Calculated properties

With DD-RSH-CAM, we obtain for ordered Ba0.75Ca0.25S (P4/mmm) (on the lattice of Ba3CaSe4) a calculated band gap Eg of 4.03 eV.

Calculations on ordered ZnS0.5Te0.5 (P-4m2) (-0.8% uniaxial strain along [001]) with PBEsol on HSE06 bands+SOC yield a spherically averaged electron mobility μn (300 K) of 496.0 cm2/V·s, a μe along the stress axis at 300 K of 541.1 cm2/V·s, a mean transverse electron mobility (⊥ to the loading axis, 300 K) of 473.4 cm2/V·s, a μh (300 K, directional average) of 157.3 cm2/V·s, a μh along the stress axis at 300 K of 91.72 cm2/V·s and a mean hole mobility transverse to the applied stress at 300 K of 190.1 cm2/V·s.

Calculations on Ba3FeBi2O9 (P-3m1) (at 3 GPa) with PBEsol yield a calculated band gap Eg of 0.00 eV.

With HSE06, we obtain for Cu2ZnSiS2Te2 (C2) an a-axis length of 12.48 Å, a lattice constant b of 5.627 Å, a unit cell dimension c of 5.600 Å, a mass density of 5.038 g cm⁻³, a nearest-neighbor distance averaged over all atoms of 2.325 Å and an interaxial angle β in the conventional cell of 115.2 °.

Calculations on Sc4Au3In (R-3m) with PET-OMat-S (machine-learned potential) yield a lowest Γ-point phonon frequency excluding acoustic modes (imaginary reported as negative) of 22.69 cm⁻¹.

Calculations on Au2SbTe (P-6m2) with HSE06 (remark: doubtful) yield a Fermi velocity averaged over the Fermi surface of 10.09 10⁵ m/s.

Calculations on CsBiN (C2/m) (+2% biaxial strain in the (010) plane, other dimensions held) with r²SCAN yield a calculated band gap Eg of 0.00 eV.

Calculations on hexagonal yttrium oxide (P-3m1) (+0.8% biaxial strain in the (0001) plane) with r²SCAN (remark: without LO-TO splitting) yield a highest phonon wavenumber at q = 0 (without LO–TO splitting) of 492 cm⁻¹. Experimentally, unstrained Y2O3 (Ia-3) has a highest zone-centre phonon of 592 cm⁻¹ (powder, Raman).

With PBEsol+SOC, we obtain for Cd3Mn3S2Se4 (P-3m1) (remark: not the ground state) a density of electronic states g(E) within roughly 0.4 eV on either side of the Fermi level of 0.352 states/eV per atom, a maximum site-projected spin moment of 4.111 Bohr magnetons and a maximum absolute site-resolved orbital moment m_orb of 0.018 Bohr magnetons.

With r²SCAN, we obtain for BaMg7O8 (P-6m2) a mass density of 4.074 g cm⁻³, a nearest-neighbor distance averaged over all atoms of 2.141 Å, an a-axis length of 6.155 Å, a unit cell dimension c of 5.409 Å, a Ba–neighbour distance averaged over the 6 closest atoms of 2.416 Å and a Mg–neighbour distance averaged over the 6 closest atoms of 2.210 Å.

With r²SCAN+SOC, we obtain for BaSrPd2Zn2 (P-3m1) (remark: doubtful) a density of electronic states g(E) within roughly 0.2 eV on either side of the Fermi level of 0.466 states/eV per atom.

With PET-MAD-S 1.6 (machine-learned potential), we obtain for ScAuS2 (R-3m) a bulk modulus of 68 GPa.

With rVV10, we obtain for TeSe2 (C2) (+1.6% uniaxial strain along [010]) (remark: doubtful: it relaxed to a cell whose proportions differ from the given one's by over 8%) an energy relative to the unstrained structure of 0.539 meV atom⁻¹ and a longitudinal stress in uniaxial tension (+) or compression (−) of 0.338 GPa.

Calculations on Li2Ba2ZrS5 (C2/m) with HSE06 yield a calculated band gap Eg of 1.91 eV.

With HSE06, we obtain for LaNi4Ge (Cmmm) (remark: without LO-TO splitting) a highest phonon wavenumber at q = 0 (without LO–TO splitting) of 285 cm⁻¹.

Calculations on GaB4As5 (Cm) with MACE-MPA-0 (machine-learned potential) yield a volume of 15.3 A^3/atom.

With r²SCAN, we obtain for VW (Pm-3m) a density of electronic states g(E) within roughly 0.2 eV on either side of the Fermi level of 0.826 states/eV per atom, a Fermi velocity averaged over the Fermi surface of 5.723 10⁵ m/s, a Drude ħω_p (rms average over x, y and z) of 7.821 eV, an orientation-averaged ρλ product of 5.664 10⁻¹⁶ Ω m² and a ΔE relative to Cmmm of -10.79 meV atom⁻¹.

Calculations on Mg2Au3Zn3 (Amm2) with HSE06 yield a density of electronic states g(E) within roughly 0.2 eV on either side of the Fermi level of 0.220 states/eV per atom.

Calculations on Heusler Co2MnGa (+1% biaxial strain in the (111) plane) with PBEsol+DMFT yield a largest persistent d-electron local moment in the paramagnet of 3.326 Bohr magnetons and a largest instantaneous d-shell magnetic moment of 3.532 Bohr magnetons.

Calculations on Li2BaSe2 (I4/mmm) with PBEsol+D3 yield a directionally averaged hole effective mass (harmonic mean) of 0.515 m0.

With r²SCAN, we obtain for MnZn12 (Im-3) (on the lattice of MnAl12) a density of electronic states g(E) within roughly 0.4 eV on either side of the Fermi level of 0.356 states/eV per atom, a spin polarization P close to the Fermi level of -8.92 % and a maximum site-projected spin moment of 3.762 Bohr magnetons.

With PBEsol, we obtain for SnZn3SeTe3 (R3m) a formation energy from the elements of -0.22 eV/atom.

With GW (G0W0@HSE06), we obtain for La2NbAsO8 (I-4m2) a calculated Eg^dir of 7.174 eV.

Calculations on ZrTiPtS6 (P3m1) with HSE06+D3(BJ) yield a calculated band gap Eg of 0.60 eV.

With r²SCAN, we obtain for Pb3MgS2Se2 (R-3m) a directionally averaged hole effective mass (harmonic mean) of 0.214 m0.

Calculations on LaY3Pd4O10 (Pm) (+1.2% biaxial strain in the (001) plane) with PBE0 yield a calculated Eg^dir of 3.677 eV.

With r²SCAN, we obtain for Ru2N (R-3m) (at 8 GPa) a calculated band gap Eg of 0.00 eV.

Calculations on ZrIr2Li (P4/mmm) (on the lattice of ZrIr2Zn) with PBEsol (remark: doubtful) yield a Fermi velocity averaged over the Fermi surface of 4.492 10⁵ m/s.

With PBEsol, we obtain for K2MgGeSe4 (I-42m) (+1.2% biaxial strain in the (110) plane) a calculated band gap Eg of 1.82 eV.

Calculations on Cs2MgC2O6 (R-3m) with HSE06 yield a volume of 16.9 A^3/atom.

With r²SCAN+rVV10, we obtain for Ti2SSeTe2 (Pm) an a-axis length of 6.277 Å, a lattice constant b of 3.621 Å, a unit cell dimension c of 6.382 Å, a mass density of 5.288 g cm⁻³, a nearest-neighbor distance averaged over all atoms of 2.552 Å and an interaxial angle β in the conventional cell of 90.10 °.

Calculations on SrAgSi3 (I4mm) (-1.2% biaxial strain in the (110) plane) with HSE06 yield a volume of 19.5 A^3/atom.